## ZrIrSi [P-62m]
r²SCAN results
volume: 16.0 Å3/atom

## indium(III) antimonide-I, +1.6% biaxial strain in the (110) plane
PET-MAD-S 1.6 (machine-learned potential) results
volume: 35.7 Å3/atom
experiment: unstrained InSb (F-43m): volume 34.12 Å³/atom (diffraction)

## MgZrCd [P4/nmm]
PET-MAD-S 1.6 (machine-learned potential) results
remark: doubtful: it relaxed to a cell whose proportions differ from the given one's by over 8%
volume: 21.8 Å3/atom

## In5LiLa [P4/mmm]
BEEF-vdW results
volume: 26.7 Å3/atom

## ordered Ga0.5Al0.5S [I4/mcm]
LAK results
volume: 22.7 Å3/atom

## Co2Ag3Al3 [P4/mmm], at 2.5 GPa
GGA-PBEsol results
volume: 13.8 Å3/atom

## CuCd7 [Fmmm]
r²SCAN results
remark: doubtful: it relaxed to a cell whose proportions differ from the given one's by over 8%
volume: 20.4 Å3/atom

## anti-CdI2-type CTa2, at 5 GPa
PET-OMat-S (machine-learned potential) results
volume: 13.7 Å3/atom
experiment: CTa2 (P-3m1) at ambient pressure: volume 13.77 Å³/atom (293 K, diffraction)

## NaSbV4O12 [P-1], +2% biaxial strain in the (001) plane
GGA-PBEsol results
volume: 14.6 Å3/atom

## VCr2 [P21/m]
PET-OMat-S (machine-learned potential) results
volume: 12.1 Å3/atom

## InAl3Zn4La4 [Pm]
GGA-PBEsol results
volume: 22.8 Å3/atom

## Ta5Sb [Cmmm]
r²SCAN results
volume: 18.4 Å3/atom

## CuSbAs [P2_13], at 1 GPa
GGA-PBEsol results
volume: 18.9 Å3/atom

## NaK2GeOF5 [I4mm]
HSE results
volume: 14.3 Å3/atom

## In5Au6 [C2/m], -4.5% uniaxial strain along [100]
GGA-PBEsol results
volume: 20.4 Å3/atom

## Ca2LiGe3Al4 [P-4m2]
r2SCAN+rVV10 results
volume: 19.8 Å3/atom

## Ga3AlN4 [P3m1], -1.6% uniaxial strain along [0001]
GGA-PBEsol results
volume: 11.0 Å3/atom

## Ga4CuNi5 [P4/mmm]
PET-OMAD-S (machine-learned potential) results
volume: 11.7 Å3/atom

## Pt4NbSe8Te2 [P3m1]
rVV10 results
volume: 23.3 Å3/atom

## Nb3B2 [P4/mbm], -1.2% biaxial strain in the (001) plane
MACE-MPA-0 (machine-learned potential) results
volume: 12.6 Å3/atom

## RuNiF6 [P312], -1% uniaxial strain along [1-100]
GGA-PBEsol results
volume: 11.4 Å3/atom

## AlScBr6 [Fm-3m]
PET-MAD-S 1.6+D3(BJ) (machine-learned potential) results
volume: 33.6 Å3/atom

## CdCuAgSiS4 [I-4]
MACE-MPA-0 (machine-learned potential) results
volume: 21.2 Å3/atom

## Sn2Pb2S3Te [Pmm2], -1.2% uniaxial strain along [100]
BEEF-vdW results
volume: 29.4 Å3/atom